Simulation summary

triclinic Cu3InAlBi3 intermetallic [P-1, #2]; r2SCAN+rVV10; mean atomic volume 23.3 Å^3/atom
trigonal nickel hafnium zirconium sulfide Ni2HfZrS6 [P3m1, #156]; r2SCAN+rVV10; mean atomic volume 19.4 Å^3/atom
monoclinic nickel scandium rhodium oxide NiScRhO5 [P21/c, #14]; r2SCAN+U; mean atomic volume 10.0 Å^3/atom
monoclinic tin arsenide [C2/m, #12], spin-unpolarized; r2SCAN+rVV10; mean atomic volume 27.9 Å^3/atom
monoclinic vanadium molybdenum oxide V2MoO8 [P21/m, #11]; r2SCAN+rVV10; mean atomic volume 13.6 Å^3/atom; vs observed: V2MoO8 (Cmm2): volume = 13.18 Å³/atom (diffraction)
monoclinic nickel iron aluminum sulfide NiFeAl2S5 [Cm, #8]; r2SCAN+rVV10; mean atomic volume 17.0 Å^3/atom
orthorhombic barium cobalt arsenide Ba2CoAs2 [Ibam, #72]; r2SCAN meta-GGA; mean atomic volume 29.9 Å^3/atom
trigonal barium nickel indium oxide BaNiInO4 [P31c, #159]; r2SCAN+U; mean atomic volume 13.2 Å^3/atom
hexagonal platinum hafnium nitride PtHf4N3 [P63/mmc, #194]; DFT (PBEsol); mean atomic volume 13.2 Å^3/atom
monoclinic SnFeZn5Cd2S9 [Cm, #8]; r2SCAN meta-GGA; mean atomic volume 21.4 Å^3/atom
triclinic zirconium vanadium sulfide ZrV2S5 [P-1, #2]; r2SCAN+rVV10; mean atomic volume 19.1 Å^3/atom
cubic cesium sodium iron oxide Cs3NaFe12O20 [Fm-3, #202]; r2SCAN+U; mean atomic volume 16.4 Å^3/atom
Nd2Tb4O8(O2) [P21/c]; r2SCAN+rVV10; mean atomic volume 14.9 Å^3/atom
monoclinic yttrium vanadium iodide YVI5 [C2/m, #12]; r2SCAN+U+rVV10; mean atomic volume 38.0 Å^3/atom
orthorhombic Fe2SBr2 [Cmcm, #63]; r2SCAN+rVV10; mean atomic volume 24.6 Å^3/atom
orthorhombic cobalt gallium tin antimonide CoGaSn2Sb3 [Pmmm, #47]; r2SCAN+rVV10; mean atomic volume 23.5 Å^3/atom
triclinic zirconium molybdenum oxide ZrMo2O5 [P-1, #2]; r2SCAN meta-GGA; mean atomic volume 11.9 Å^3/atom
monoclinic Au2CuGeP2 [Pc, #7]; r2SCAN+rVV10; mean atomic volume 18.0 Å^3/atom
rhombohedral AlSi4C4N [R3m, #160]; r2SCAN meta-GGA; mean atomic volume 10.4 Å^3/atom
triclinic MoGaSbSe5 [P-1, #2]; r2SCAN+rVV10; mean atomic volume 24.5 Å^3/atom
NbO [Pm-3m]; r2SCAN meta-GGA; mean atomic volume 12.5 Å^3/atom; vs observed: volume = 12.44 Å³/atom (diffraction)
Ba3Sc4O9 [R-3]; HSE06 hybrid DFT; mean atomic volume 14.3 Å^3/atom
monoclinic Sc2BeSiN4 [P21, #4]; r2SCAN meta-GGA; mean atomic volume 10.7 Å^3/atom
orthorhombic bismuth indium tungsten selenide BiInWSe5 [Pca21, #29]; r2SCAN+rVV10; mean atomic volume 25.6 Å^3/atom